DFT results

DFT (PBE) run on Co4N [Pm-3m] finished: density of states within about 0.2 eV of the Fermi level = 1.286 states/eV per atom, spin polarisation near the Fermi level = -81.23 %, largest spin moment on one atom = 1.879 μB [lab value: Co4N (Pm-3m): ordered moment 1.48 μB (film, for Co, 300 K, XMCD)]
PET-MAD-S 1.6 (machine-learned potential) run on zinc blende GaN, under an applied pressure of 3 GPa finished: volume = 11.2 Å³ per atom [lab value: GaN (P63mc) at ambient pressure: volume 11.52 Å³/atom (diffraction)]
DFT (PBEsol) run on ordered Ga0.5Al0.5N [P3m1], uniaxial [0001] strain of +2%, laterally clamped (remark: without LO-TO splitting) finished: highest zone-center phonon frequency = 744 cm⁻¹
DFT (PBE) run on GdB6 [Pm-3m], on the lattice of LaB6 finished: net magnetic moment = 0.97 μB per atom
DFT (PBEsol) run on InCu3O2 [R-3m], at 7.5 GPa finished: density of states within about 0.2 eV of the Fermi level = 0.127 states/eV per atom
DFT-LDA run on ScBP2 [P3m1] finished: density of states at the Fermi level = 0.602 states/eV per atom, mean Fermi velocity = 2.575 10⁵ m/s
DFT (PBE) run on ordered Ge0.25Si0.75O2 [Cmmm], (010) biaxial strain, ε = -1.5% finished: lowest optical phonon at the zone centre (negative if imaginary) = 190.7 cm⁻¹
LDA+SOC run on half-Heusler TaFeSb [F-43m], +1.5% uniaxial strain parallel to [110] (remark: doubtful) finished: mean electron effective mass = 0.35 electron masses